DFT results

orthorhombic Rb$_{3}$InSb$_{2}$ [Ibam, orthorhombic] by DFT-r2SCAN -> shear elastic modulus 7 GPa, Young modulus 18 GPa
monoclinic Mg$_{4}$SnGe$_{11}$Se$_{24}$ [P2, monoclinic] by DFT-HSE06 -> calculated band gap with SOC 1.56 eV
rhombohedral Sc$_{4}$ZrN$_{4}$ [R-3m, rhombohedral] by DFT-r2SCAN -> crystal density 4.62 g/cm3, cohesive energy E$_{c}$ 6.45 eV per atom, DOS(E$_{F}$) 0.379 per eV per atom
orthorhombic MgCdS$_{2}$ [P2$_{1}$2$_{1}$2$_{1}$, orthorhombic] by r²SCAN+rVV10 -> mean atomic volume 24.4 Å^3/atom
Be2GaAl3O8 [P21/c] by DFT-r2SCAN -> bulk elastic modulus 232 GPa
LiBC [P63/mmc], (0001) surface by DFT-r2SCAN -> E$_{surf}$ 1.25 J m⁻²
Na2BaCuAlSi3 [Pmn21] by r²SCANh -> total magnetic moment per atom 0.00 μB/atom
rhombohedral Mg$_{2}$HfZrO$_{6}$ [R3, rhombohedral] by DFT-r2SCAN -> ΔE$_{f}$ -3.41 eV per atom
tetragonal Pd$_{3}$Au$_{2}$Hg$_{2}$Cd$_{4}$ [I4/mmm, tetragonal] by DFT-r2SCAN -> ΔE$_{f}$ -0.27 eV per atom
CdTe (cadmium(II) telluride) by r²SCAN+rVV10 -> total magnetic moment per atom 0.00 μB/atom
rutile germanium oxide [P4$_{2}$/mnm, tetragonal] by DFT-HSE06 -> calculated lowest direct bandgap 3.74 eV, calculated band gap with SOC 3.74 eV [experimental value: band gap = 4.68 eV (rutile), band gap = 4.68 eV (rutile, 10 K, optical absorption)]
Ba6Bi3O [Cmc21] by r²SCAN+rVV10 -> bulk elastic modulus 23 GPa